compound  symmetry  theory  result  experiment
LaRu4B4  P42/n  r2SCAN  B 2p orbital occupancy per atom 2.4; EF-referenced center of mass of the occupied B 2p partial DOS -4.05 eV  -
azurite (Cu3(CO3)2(OH)2)  -  r2SCAN  volume 10.1 Å^3/atom  volume = 10.11 Å³/atom (diffraction)
Ga2 La1 Pt1 Rh1  No. 129  r2SCAN  La-5d N(EF) per eV per La atom 0.86; La-4f N(EF) per eV per La atom 0.11; Rh-4d N(EF) per eV per Rh atom 0.58; Pt-5d N(EF) per eV per Pt atom 0.61; Ga-4s N(EF) per eV per Ga atom 0.061; Ga-4p N(EF) per eV per Ga atom 0.61  -
Cs2 Pa1 Sc2 Se6  No. 12  r2SCAN+rVV10 shifted to the HSE06 gap  refractive index at 589 nm approximately along c* 2.22; n (λ = 589 nm, E at 7° to a) 2.42; refractive index nb at 589 nm 2.44  -
Ru1 Sc1 Ti2  No. 71  r2SCAN  mean Sc Bader volume 11.3 Å3; mean Ti Bader volume 15.2 Å3; mean Ru Bader volume 27.2 Å3  -
BPS4  P222  r2SCAN+rVV10  mean B Bader volume 3.8 Å3; mean P Bader volume 10.7 Å3; mean S Bader volume 28.3 Å3  -
Nb1 Ti1 W1 Zn1  No. 99  r2SCAN  E_form -0.09 eV per atom  -
Ag3 Cu1 Hf2  No. 99  r2SCAN  average interband contribution to Im(ε) in the 800–2500 nm range 24  -
Hg2SnSe4  I-42m  r2SCAN+rVV10  E_form -0.31 eV per atom  -
ordered Hf0.5Zr1.5Au  No. 99  r2SCAN  worst-axis resistivity scaling figure of merit ρ0 × λ 25.7 ×10⁻¹⁶ Ω m²  -
Cs2UO2Cl4 (caesium uranyl chloride)  No. 12  r2SCAN+rVV10  mean net atomic charge of Cs from Bader analysis 0.88 e; mean net atomic charge of U from Bader analysis 2.87 e; mean net atomic charge of O from Bader analysis -0.94 e; mean net atomic charge of Cl from Bader analysis -0.69 e  -
Br6 Cd1 Mg1 Tl2  No. 148  r2SCAN+rVV10  computed min. direct gap (incl. SOC) 3.01 eV  -